Calculated properties

Zr2CuSi4 (Cmcm), (041) surface / r2SCAN+rVV10 / work function Φ: 4.88 eV
La2NiTiO6 (#14) / r2SCAN+U / E_f: -3.25 eV/atom
Zn2TeO5 (Pna21) / r2SCAN / E_f: -1.30 eV/atom
rock-salt CaO (#225) / r2SCAN+U / ρ_calc: 3.38 g/cm3 / energy relative to competing phases: -965 meV/atom [expt.: density 3.37 g/cm³ (lime)]
NaYIrO4 (#14) / r2SCAN / calculated bandgap: 0.09 eV
Li5Ni3N3 (P-62m) / r2SCAN / spectral width of the transparent region above the lowest plasmon frequency: 0.36 eV / width of the photon-energy interval showing hyperbolic behaviour: 0.84 eV / C*ab: 1 / L* value: 73 / CIE a*: 1 / CIELAB b*: 1
TiV2O4 (Cmmm) / r2SCAN+U / ρ_calc: 4.59 g/cm3 / energy relative to competing phases: 56 meV/atom
HgGa4P4Se (#160) / r2SCAN+rVV10 / bulk modulus B: 82 GPa
Ca2Al3Ge (#8) / r2SCAN / E_f: -0.39 eV/atom
CaGeO3 (Pbca) / HSE06 / calculated bandgap: 5.10 eV
Cd3ZnO4 (#65) / r2SCAN / E_f: -1.28 eV/atom
SrPdTeO6 (P312), temperature: 300, mass of: Sr, mass: 138.9 / Boltzmann equation in r2SCAN+rVV10, with Sr's mass set to 138.9 / wave-like tunneling fraction of the lattice thermal conductivity at room temperature from the Boltzmann transport equation in r2SCAN with the mass of one element altered: 1.42 % / relative weight of four-phonon processes in the scattering of heat-conducting phonons at room temperature after changing the mass of one atomic species (r2SCAN Boltzmann transport): 5.7 % / phonon mean free path at 50% cumulative lattice thermal conductivity at room temperature (BTE, r2SCAN, one element's mass changed): 29.9 nm / lattice thermal conductivity along the a axis at room temperature from the Boltzmann transport equation in r2SCAN with the atomic mass of one element changed: 11.34 W/(m·K) / phonon thermal conductivity along the b axis at room temperature from r²SCAN Boltzmann transport calculations with the mass of one atomic species modified: 11.34 W/(m·K) / phonon thermal conductivity in the c direction at room temperature from the BTE with r2SCAN force constants and one element assigned a different mass: 5.48 W/(m·K)
SmMnSi (#129) / r2SCAN / modulus of rigidity (G): 59 GPa / Young's modulus: 143 GPa
ThSi2-type BaGe2 / r2SCAN / average volume per atom: 28.2 Å3/atom [expt.: volume 27.76 Å³/atom (diffraction)]
MgRh2 (#62), start: r²SCAN / G0W0@r2SCAN / τe at 2 eV (G₀W₀): 4.1 fs / inelastic mean free path of electrons at 2 eV from one-shot GW: 2.7 nm / hot-hole lifetime at 2 eV (G0W0): 2.0 fs / inelastic scattering length of holes at 2 eV in the G0W0 approximation: 0.5 nm / inelastic mean free path of electrons at 5 eV from one-shot GW: 1.68 nm
L12 MnPd3 / r2SCAN, with independent particles / imaginary part of the film's refractive index at 193 nm: 1.60 / 193 nm refractive index (RI) of the film: 1.00
Pb2V3O9 (#9) / r2SCAN+U / ρ_calc: 6.17 g/cm3 / energy relative to competing phases: 5 meV/atom
MgCd2ZnSe4 (I-4) / r2SCAN+rVV10 / calculated Kane parameter Ep for the transition across the lowest direct bandgap: 10.76 eV
Ti3O(PO4)3 (#11) / r2SCAN / E_f: -2.79 eV/atom
CaCdZn2Se4 (I-4) / r2SCAN+rVV10 / bulk modulus B: 54 GPa
Li2EuSiSe4 (#121), temperature: 300, mass of: Se, mass: 127.6 / Boltzmann equation in r2SCAN, with Se's mass set to 127.6 (remark: without scattering by spins) / phonon thermal conductivity along the b axis at room temperature from r²SCAN Boltzmann transport calculations with the mass of one atomic species modified: 2.25 W/(m·K) / phonon thermal conductivity in the c direction at room temperature from the BTE with r2SCAN force constants and one element assigned a different mass: 1.77 W/(m·K)
(001) Y3GeO7 surface (#20) / r2SCAN (remark: perhaps lowered by a distortion) / surface energy γ: 1.08 J m⁻²
Ti6Ge5 (#72) / r2SCAN / phonon-limited resistivity at room temperature along the most conductive direction (r2SCAN, with any spin-orbit correction): 89.18 uOhm cm / density × phonon-limited electrical resistivity at room temperature: 1074.1 μΩ cm g/cm³
CdAlSbS (R3m) / HSE06 / net spin moment: 0.00 μ_B/atom
(110) monoclinic BaBiO3 surface (#12) / r2SCAN+rVV10 / surface energy γ: 0.84 J m⁻²
Y4PtAl3 (#25) / r2SCAN / ρ_calc: 5.43 g/cm3 / energy relative to competing phases: 33 meV/atom / Fermi-level density of states: 0.60 per eV per atom
Y2ON (R-3m) / r2SCAN / lowest plasma energy ħω_p over all polarisations: 5.40 eV / ωp,mid/ωp,max (principal values): 1 / solar absorptance of a flat surface: 26 % / daylight transmittance at a film thickness of 10 nm: 87 % / negative of the ratio of the real to the imaginary part of the permittivity at 633 nm: 4.19 / reflectance R at λ = 633 nm: 85 %
MgB2C2 (#58) / Boltzmann equation in r2SCAN / wave-like tunneling fraction of the lattice thermal conductivity at room temperature from the Boltzmann transport equation with r2SCAN: 0.58 % / lattice thermal conductivity anisotropy ratio κ_max/κ_min at room temperature (BTE, r2SCAN): 6.65 / lattice thermal conductivity along the least conductive direction at room temperature (BTE, r2SCAN): 12.34 W/(m·K) / average phonon linewidth-to-frequency ratio at room temperature from the Boltzmann transport equation with r2SCAN: 0.85 % / mean κ_lat at room temperature obtained by solving the phonon Boltzmann equation with r2SCAN force constants: 48.94 W/(m·K) / direction-averaged κL (r2SCAN, 300 K, 20 nm grains): 19.9 W/(m·K)
Hf6PtC4 (#63) / Boltzmann equation in r2SCAN (remark: without scattering by electrons; metallic, and in good metals electrons carry most of the heat; the lattice part leaves out scattering by electrons, so may be too high) / lattice thermal conductivity anisotropy ratio κ_max/κ_min at room temperature (BTE, r2SCAN): 2.43 / lattice thermal conductivity along the least conductive direction at room temperature (BTE, r2SCAN): 8.40 W/(m·K) / mean κ_lat at room temperature obtained by solving the phonon Boltzmann equation with r2SCAN force constants: 13.86 W/(m·K) / direction-averaged κL (r2SCAN, 300 K, 50 nm grains): 6.4 W/(m·K)
Sc3RhSi3 (Pnma) / r2SCAN / width of the photon-energy interval showing hyperbolic behaviour: 0.00 eV / C*ab: 0.0 / L* value: 73.8 / CIE a*: 0.00 / CIELAB b*: 0.0 / lowest plasma energy ħω_p over all polarisations: 1.63 eV
Ag2GaAlS4 (#82) / r2SCAN+rVV10 / average volume per atom: 21.1 Å3/atom
(20-1) Ag2HgSnTe2S2 surface (#5) / r2SCAN / surface energy γ: 0.30 J m⁻²